{"formula": "GeS", "sg": "P63mc", "case": "sheet, 3 layers", "xc": "rVV10", "remark": "doubtful", "ionization potential (IP) [eV]": 6.21, "observed": "GeS (orthorhombic layered, Pnma): ionisation energy 5.74 eV (XPS)"}
{"formula": "beta-MgMoO4", "sg": "C2/m", "xc": "SCAN", "remark": "doubtful: it includes the strain energy of another functional's geometry", "E_form [eV/atom]": -2.56, "observed": "formation enthalpy -1400.8 kJ/mol (298 K)"}
{"formula": "SrCu2Si2", "sg": "I4/mmm", "case": "substitutional silver on the copper site (AgCu), 1 in 10", "xc": "r²SCAN", "lattice parameter a [angstrom]": 4.195, "c [angstrom]": 9.963, "mean distance between the dopant and its 4 nearest neighbours [angstrom]": 2.553, "ΔV_atom/V_atom [%]": 1.706}
{"formula": "ZrWO4", "sg": "I41/amd", "case": "substitutional tantalum on the zirconium site (TaZr), 1 in 4", "xc": "LDA", "N(E) within ~0.4 eV of EF [states/eV per atom]": 0.808}
{"formula": "Mg5NiRh5P", "sg": "C2/m", "case": "close pair", "xc": "HSE06", "remark": "doubtful: it includes the strain energy of another functional's geometry", "E_int of the pair (< 0 for attraction) [eV]": 0.084}
{"formula": "HfTi2O", "sg": "Cmmm", "case": "(100) slab, 4.6 Å film", "xc": "HSEsol+SOC", "remark": "doubtful: it includes the strain energy of another functional's geometry", "surface energy γ [J m-2]": 2.13}
{"formula": "La3RhIn3Si2", "sg": "P31m", "case": "neutral In-on-La antisite, 27-atom cell, from the pure elements", "xc": "PBEsol", "defect formation enthalpy ΔHf [eV]": 2.14}
{"formula": "LiScI4", "sg": "C2/m", "case": "atomically thin sheet, 1 layer", "xc": "rVV10", "E_vac − E_CBM [eV]": 4.71}
{"formula": "Nb2PtPd9", "sg": "P4/mmm", "case": "neutral platinum-on-niobium antisite defect (PtNb), 24-atom cell, from the pure elements", "xc": "HSE06", "remark": "doubtful: it includes the strain energy of another functional's geometry", "defect formation enthalpy ΔHf [eV]": 1.71}
{"formula": "Cd4Zn3S6Se", "sg": "R3m", "case": "neutral sulfur vacancy defect (VS) (site 5 of 6), 42-atom cell, from the pure elements", "xc": "PBEsol+D3", "remark": "doubtful: it includes the strain energy of another functional's geometry", "defect formation enthalpy ΔHf [eV]": 5.15}
{"formula": "La2Cu2AlGa5", "sg": "Amm2", "xc": "r²SCAN", "vt (polycrystal) [km/s]": 2.761, "elastic-constant Debye temperature TD [K]": 341.0}
{"formula": "Ta4Nb2C3", "sg": "P31m", "case": "neutral tantalum-on-niobium antisite defect (TaNb), 27-atom cell", "xc": "optPBE-vdW", "N(E) within ~0.4 eV of EF [states/eV per atom]": 0.320}
{"formula": "Ti3MoNi2", "sg": "P4/mmm", "case": "neutral titanium vacancy defect (VTi) (next to 8 Ni and 6 Ti), 24-atom cell, from the pure elements", "xc": "LDA", "remark": "doubtful: it includes the strain energy of another functional's geometry", "defect formation enthalpy ΔHf [eV]": 2.85}
{"formula": "4Hb-TaS2", "case": "substitutional tellurium on the sulfur site (TeS) (site 1 of 2), 1 in 24", "xc": "r2SCAN+D3(BJ)-ATM", "N(E) within ~0.4 eV of EF [states/eV per atom]": 0.510}
{"formula": "Ti3VO8", "sg": "P2/m", "case": "substitutional nitrogen on the oxygen site (N_O) (site 4 of 4), 1 in 32", "xc": "r2SCAN+D3(BJ)", "calculated largest energy gap near the Fermi level [eV]": 0.638, "calculated HOMO-LUMO gap [eV]": 0.638}
{"formula": "In3GaSe2S2", "sg": "Pm", "case": "substitutional arsenic on the sulfur site (AsS) (site 1 of 4), 1 in 8", "xc": "LDA", "remark": "doubtful: it includes the strain energy of another functional's geometry", "substitution energy [eV]": 1.73}